ZrTiSi2 (#47) was studied in PBEsol (remark: without LO-TO splitting), where its highest-frequency Γ mode without LO–TO splitting equals 374 cm-1.
Within MACE-MPA-0 (machine-learned potential), RuCoNiSi6 (#107) is found to have a lowest zone-center optical phonon frequency (negative if imaginary) of 115.8 cm-1.
Within PBEsol, rock-salt ScN (Fm-3m) is found to have an incompressibility of 212 GPa. As measured, ScN (Fm-3m) has a bulk modulus of 221 GPa (powder, synchrotron XRD in a diamond anvil cell to 53.9 GPa).
Within PBE, KSn3P3 (#62) is found to have an orientationally averaged effective hole mass (harmonic average) of 0.665 mₑ.
molybdenum sulfoselenide (MoSeS) (#164) (-0.8% biaxial strain in the (0001) plane) was studied in GFN1-xTB (tight binding) (remark: doubtful: it relaxed to a cell whose proportions differ from the given one's by over 8%), where its conduction-band effective mass equals 0.80 mₑ.
Within PBE, NaLiBa2As2 (#189) is found to have an orientationally averaged effective hole mass (harmonic average) of 0.259 mₑ.
A nanosheet of WSSe (+2% biaxial strain in its plane) was studied in PBE (remark: doubtful), where its electron affinity (EA) equals 3.70 eV.
InBi3Te3 (#160) was studied in PBE+D3(BJ), where its volume equals 32.1 Å^3/atom.
Within PBE, SrYPt4C4 (#22) is found to have a near-Fermi-level density of states (DOS, window half-width ≈ 0.2 eV) of 0.449 states/eV per atom.
Ca3In (#225) (-1% biaxial strain in the (001) plane) was studied in PBEsol, where its volume equals 31.0 Å^3/atom.
Within PBE0@PBE, a nanosheet of thallium monoiodide (TlI) (+3% biaxial strain in its plane) is found to have an ionization energy of 6.39 eV.
WMoN2F2 (#187) was studied in LDA, where its near-Fermi-level density of states (DOS, window half-width ≈ 0.2 eV) equals 1.211 states/eV per atom.
Within PBE, ZrNb2CN2 (#71) is found to have an enthalpy of formation of -1.11 eV per atom.
Within LAK, Nb3VO8 (#65) (remark: doubtful: it includes the strain energy of another functional's geometry) is found to have an enthalpy of formation of -2.95 eV per atom.
trisilver arsenide (Ag3As) (#221) was studied in PET-OMAD-S (machine-learned potential), where its volume equals 17.0 Å^3/atom.
Within rev-vdW-DF2, carborundum (SiC) (#187) (+1% uniaxial strain along [1-100]) is found to have an energy difference ΔE with respect to the unstrained lattice of 1.977 meV/atom and a uniaxial tensile stress (negative in compression) of 4.625 GPa.
Within PET-OMat-S (machine-learned potential), Sr2TiFeO6 (#123) is found to have an isotropic shear modulus μ (Hill approximation) of 86.48 GPa, a Hill-averaged Young's modulus of 214.7 GPa, a stiffness matrix element C11 of 260.8 GPa, a stiffness matrix element C12 of 61.85 GPa, a stiffness matrix element C13 of 82.49 GPa and a stiffness matrix element C33 of 272.8 GPa.
Within PET-MAD-S 1.6 (machine-learned potential), Ga3AlN4 (P3m1) (+3% biaxial strain in the (0001) plane) (remark: without LO-TO splitting) is found to have a highest-frequency Γ mode without LO–TO splitting of 749 cm-1.
Ge5Sn (P-62m) was studied in GFN1-xTB (tight binding), where its lowest zone-center optical phonon frequency (negative if imaginary) equals 43.67 cm-1.
Within LDA, Sn3CdO4 (#12) (remark: doubtful: it includes the strain energy of another functional's geometry) is found to have an enthalpy of formation of -1.29 eV per atom.
Sn3Ge5 (#156) (+0.5% biaxial strain in the (0001) plane) was studied in PBEsol, where its energy difference ΔE with respect to the unstrained lattice equals 0.379 meV/atom and its average of the two in-plane principal stresses (tension taken as positive) equals 0.585 GPa.
ScTaB2 (#31) (-1.5% uniaxial strain along [010]) was studied in PBEsol, where its maximum distance from Ta to its first-shell neighbors equals 2.628 Å and its average lateral strain equals 0.312 %.
lutetium(III) fluoride (LuF3) (#164) (at 12 GPa) was studied in PBEsol (remark: doubtful), where its volume equals 11.9 Å^3/atom.
AlGa2N3 (#156) was studied in LDA, where its calculated direct gap Eg,dir equals 2.453 eV. In the lab, AlGa2N3 (alloy, P63mc) shows a band gap of 4.09 eV (film, photoluminescence peak).
TiTa2NbC4 (#10) (+1.5% biaxial strain in the (001) plane) was studied in PET-MAD-S 1.6 (machine-learned potential), where its energy difference ΔE with respect to the unstrained lattice equals 6.624 meV/atom and its average of the two in-plane principal stresses (tension taken as positive) equals 6.449 GPa.
Within PBE, HfPdSi2 (#26) (remark: doubtful: it includes the strain energy of another functional's geometry) is found to have an enthalpy of formation of -0.46 eV per atom.
Within PBEsol, AlSi2O6 (#21) is found to have a lattice parameter along the a axis of 5.097 Å, a b lattice parameter of 9.193 Å, a cell length c of 5.797 Å, a crystallographic density Dx of 2.190 g/cm3, a mean distance to the closest neighbouring atom of 1.626 Å and a shortest O–neighbor distance in the first coordination shell of 1.607 Å.
MnFeNi2 (#12) (+2% uniaxial strain along [100]) was studied in MACE-MPA-0 (machine-learned potential) (remark: not the ground state), where its energy difference ΔE with respect to the unstrained lattice equals 4.147 meV/atom and its uniaxial tensile stress (negative in compression) equals 5.715 GPa.
CaSnTi2O6 (#123) was studied in PBE (remark: without LO-TO splitting), where its highest-frequency Γ mode without LO–TO splitting equals 737 cm-1.
Within HSE06, scandium orthotantalate (ScTaO4) (#115) (at 3 GPa) is found to have a calculated direct gap Eg,dir of 4.439 eV.
FeIrMn2 (#225) (-0.5% uniaxial strain along [001]) was studied in PBEsol, where its near-Fermi-level density of states (DOS, window half-width ≈ 0.2 eV) equals 0.954 states/eV per atom, its average Fermi velocity equals 2.953 10⁵ m/s, its spin polarization ratio near the Fermi energy equals 80.64 % and its largest on-site spin moment equals 2.689 μB.
Within PBEsol, Ge3Si (#12) (-3% biaxial strain in the (001) plane) (remark: without LO-TO splitting) is found to have a highest-frequency Γ mode without LO–TO splitting of 488 cm-1.